DFT (r2SCAN) run on In7BiAg16B8S32 (space group #82), (110)-oriented surface finished: surface energy per unit area = 0.31 J/m2
DFT (r2SCAN) run on delta-InNi finished: modulus of rigidity = 46 GPa, elastic modulus = 124 GPa
r2SCAN+U run on Li6Co5(P2O7)4 (space group P-1) finished: average volume per atom = 10.6 Å³/atom
r2SCAN+rVV10 run on ordered InTe0.5Se0.5 (space group #187) finished: magnetic moment = 0.00 μB per atom
RPBE run on Al3Rh6Fe (space group #11), (10-2)-oriented surface (remark: on (10−2), C next to Rh, O to Al and Rh) finished: E_ads(dissociated CO2, adjacent fragments, RPBE) = -0.49 eV
hybrid DFT (HSE06) run on yavapaiite-type BaMoP2O8 finished: average volume per atom = 14.3 Å³/atom; vs lab value: volume 14.06 Å³/atom (diffraction)
DFT (r2SCAN) run on AuLa (space group #62), (210)-oriented surface finished: workfunction = 2.94 eV
DFT (r2SCAN) run on Hf15PbO32 (space group #229) finished: average volume per atom = 10.8 Å³/atom
DFT (r2SCAN) run on Al5PtSc (space group #123) finished: bulk modulus B_0 = 110 GPa
hybrid DFT (HSE06) run on Al4Y4O11 (space group #1) finished: computed E_gap = 2.77 eV
the study of a defect (r2SCAN, against HSE06's band edges) run on ordered Sc0.25Ga0.75N (space group #8), Al interstitial defect finished: mid-gap defect formation energy in the most favourable chemical-potential limit = 3.01 eV, interstitial formation energy at mid-gap (elemental reference) = 1.06 eV
r2SCAN+rVV10 run on ordered Mg0.25Hg0.75S (space group #215) finished: hydrogenic donor ionization energy E_D = 5.5 meV, hydrogenic donor radius = 78.6 Å, total (electronic + ionic) dielectric constant ε_0 for screening of a point charge = 16.7
DFT (r2SCAN) run on CoMn3Si4 (space group #146), Se interstitial defect (remark: with one Si atom pushed out of its site) finished: relaxation volume of one Se interstitial = 21.8 Å3
DFT (r2SCAN) run on Ba2Y2O5 (space group C2/m) finished: bulk modulus B_0 = 107 GPa
DFT (r2SCAN) run on Ca2Cu2HfS5 (space group C2/m) finished: magnetic moment = 0.00 μB per atom
r2SCAN+rVV10 run on K3Sb2Cl9 (space group #62) finished: magnetic moment = 0.00 μB per atom
DFT (r2SCAN) run on Hf3MgN4 (space group #166), (01-18)-oriented surface finished: workfunction = 2.03 eV
DFT (r2SCAN) run on Ca5Al2Si2N8 (space group Pbcn), neutral N vacancy finished: M_tot(with vacancy) − M_tot(pristine) = 1 Bohr magnetons
DFT (r2SCAN) run on 211 MAX phase AlNb2C, (10-11)-oriented surface finished: surface energy per unit area = 2.40 J/m2
DFT (r2SCAN) run on PtNi2Y6 (space group #71) finished: ΔH_f = -0.47 eV per atom
hybrid DFT (HSE06) run on marcasite-type RuP2 (space group #58) finished: computed E_gap = 1.06 eV; vs lab value: band gap 1.0 eV (powder, 300 K, handbook value)
r2SCAN+U run on CrP3O9 (space group #14) finished: computed lowest direct bandgap = 3.73 eV
DFT (r2SCAN) run on Cd2MgSe2S (space group #9) finished: average volume per atom = 26.7 Å³/atom
r2SCAN+D4 run on GeSiS3 (space group #14) finished: modulus of rigidity = 13 GPa, elastic modulus = 31 GPa
hybrid DFT (HSE06) run on NbCuO3 (space group #12) finished: computed E_gap = 2.25 eV; vs lab value: band gap 2.0 eV (approximate value)
r2SCAN+rVV10 run on β-HfNCl finished: average volume per atom = 16.9 Å³/atom
hybrid DFT (HSE06) run on Zn3La4O9 (space group #62) finished: computed lowest direct bandgap = 3.43 eV, computed band gap including spin-orbit coupling = 3.43 eV
DFT (PBEsol) run on zinc-blende InSb (space group F-43m) finished: ΔH_f = -0.08 eV per atom; vs lab value: formation enthalpy -30.7 kJ/mol (ZnS type, 298 K)
DFT (PBEsol) run on W2C (space group Pbcn), (121) surface finished: workfunction = 4.87 eV; vs lab value: W2C (phase not stated): work function 4.58 eV (Richardson value, A = 190 A/cm2K2, thermionic emission)
r2SCAN+rVV10 run on BaTi4O9 (space group Pmmn) finished: energy of the self-trapped electron level below the conduction band edge = 0.70 eV, E_ST (electron) = 0.20 eV, Ti-centered electron polaron level depth = 0.70 eV
DFT (r2SCAN) run on 1T-NbS2 finished: volumetric mass density = 4.27 g/cm3, formation energy with respect to competing phases = 44 meV/atom, cohesive energy (E_coh) = 5.28 eV per atom, density of states at the Fermi level = 0.67 per eV per atom; vs lab value: NbS2 (phase not stated): density 4.4 g/cm³, cohesive energy 5.68 eV per atom
hybrid DFT (HSE06) run on spinel Sc2MgSe4 finished: computed E_gap = 2.03 eV; vs lab value: band gap 2.3 eV (powder, optical absorption)